Calculated properties

According to r2SCAN meta-GGA, CsTe₂O₆ (Fd3̄m) has a reflectance trough wavelength of 530 nm and a dip reflectance of 1 %.

At the r2SCAN meta-GGA level, VMoAl (Cmcm) shows an EFG tensor eigenvalue Vzz for V of 2.18 ×10²¹ V/m², an EFG asymmetry parameter η at the V site of 0.51, an unsigned quadrupole coupling constant (QCC) of V of 2.73 MHz, a highest zero-field quadrupole resonance frequency of the V nuclei of 0.570 MHz, an EFG tensor eigenvalue Vzz for Mo of -4.18 ×10²¹ V/m² and an EFG asymmetry parameter η at the Mo site of 0.94.

Experiment gives Pb2O(CO3) (P212121) a volume of 15.43 Å³/atom (diffraction). According to r2SCAN meta-GGA, Pb2O(CO3) (P212121) has a volume per atom of 16 Å³ per atom.

At the r2SCAN+U level, MnTcO₄F (C2/m) shows a VB1–VB2 splitting in the spin channel of the VBM of 0.28 eV.

According to r2SCAN meta-GGA, Sr₂CmNbO₆ (P2₁/c) has a volume per atom of 15 Å³ per atom.

At the r2SCAN+rVV10 shifted to the HSE06 gap level, CsCaICl₂ (P4/mmm) shows a zero-frequency electronic refractive index of 1.73, an electronic contribution to the dielectric constant of 2.98, a refractive index n (λ = 589 nm) of 1.76, a Δn(λ → ∞) of 0.022, a birefringence at 589 nm of 0.026 and an Abbe's number of 36.

At the r2SCAN meta-GGA level, Sr2Au3InAl4 (P-4m2) shows a hyperbolic bandwidth of 0.00 eV and a ⟨ε2^inter⟩ (800–2500 nm) of 29.

According to r2SCAN meta-GGA, Co2PtSe4 (Fd-3m) has a mean Bader basin volume V_Bader of Co of 10.4 Å³, a mean Bader basin volume V_Bader of Pt of 23.4 Å³ and a mean Bader basin volume V_Bader of Se of 20.5 Å³.

According to r2SCAN meta-GGA, ScHfPd₂Al₄ (Amm2) has a real permittivity ε′ at 633 nm of -1.5 and an imaginary part of the relative permittivity at 633 nm of 21.

At the r2SCAN+rVV10 level, Ca₂InBiSb (P2₁/m) shows a Sb-5p N(EF) per eV per Sb atom of 0.040.

At the r2SCAN+rVV10 level, Pt₂Te₃ (R3̄m) shows a bare plasma frequency ωpl of 3.59 eV, an RMS Fermi velocity of 6.79 ×10⁵ m/s, a ρ0λ product of 27.0 ×10⁻¹⁶ Ω m², a plasma frequency along the direction where it is lowest of 2.33 eV, a ħω_p (max) of 4.08 eV and a product of resistivity and electron mean free path along the most favourable axis of 21.0 ×10⁻¹⁶ Ω m².

At the r2SCAN+rVV10 level, ordered Cs₁.₅Rb₀.₅HgCl₄ (P3̄m1) shows a ΔEf of -1.7 eV/atom.

According to HSE06 hybrid DFT, Ag₅Mg₃F₁₂ (P6̄2m) has a calculated bandgap Eg for a single spin orientation of 3.96 eV.

According to r2SCAN meta-GGA, Mg₃Pd₂Ga₃ (Cmcm) has a ΔEf of -0.5 eV/atom.

According to HSE06 hybrid DFT, KSbSeS (P1̄) has a calculated Eg^dir of 2.07 eV, a calculated band-gap energy (incl. SOC) of 1.89 eV and a calculated direct band gap with SOC of 1.97 eV.

At the r2SCAN + SOC level, C₁₄H₁₂N₂O₂ (P2₁/c) shows an Eg (r2SCAN+SOC) of 2.14 eV.